Computed values

Task: estimate the r2SCAN+rVV10 result for orthorhombic hafnium aluminum silicide (Hf2AlSi2) in Immm, No. 71.
Answer: crystal density 8.87 g cm⁻³, energy relative to competing phases 14 meV/atom, energy of cohesion 6.04 eV atom⁻¹ and electronic density of states at the Fermi level N(E_F) 0.39 per eV per atom

Q: What does the study of adsorption in BEEF-vdW (on RPBE's structures) give for a (100)-oriented surface of orthorhombic Ni5RhIn3Pb3 intermetallic in Pmm2, No. 25?
A: The BEEF-vdW ensemble spread of the H* binding energy is 0.10 eV.

Task: estimate the r2SCAN result for orthorhombic AgGa intermetallic in Pnma, No. 62.
Answer: magnetization M 0.00 Bohr magnetons per atom

Q: What does HSE06 give for orthorhombic CdMg2SeS2 in Cmc21, No. 36?
A: The calculated E_g (direct) is 3.44 eV and the bandgap calculated with spin–orbit coupling (SOC) is 3.36 eV.

Q: What does r2SCAN give for orthorhombic copper molybdenum oxide (Cu3Mo2O9) in Pnma, No. 62?
A: The max. atomic moment is 0.68 Bohr magnetons, the volume magnetization μ_0M is 0.00 T and the energy of the lowest non-ferromagnetic order relative to the ferromagnetic state is -17 meV per magnetic atom.
Measurements on it find an ordered moment of 0.74 μB (for Cu, the largest of the copper sites' moments, at 1.6 K, by neutron diffraction, on a powder).

Q: What does r2SCAN give for hexagonal lithium yttrium germanide (LiYGe) in P-62m, No. 189?
A: The E_form is -0.82 eV atom⁻¹.

Task: estimate the r2SCAN+rVV10 result for tetragonal thallium barium silver telluride (TlBaAg2Te4) in I4mm, No. 107.
Answer: elastic shear modulus 17 GPa and Young's modulus E 44 GPa

Q: What does HSE06 give for Mg10TiSnO8(BO3)4 in C2/m?
A: The magnetization M is 0.00 Bohr magnetons per atom.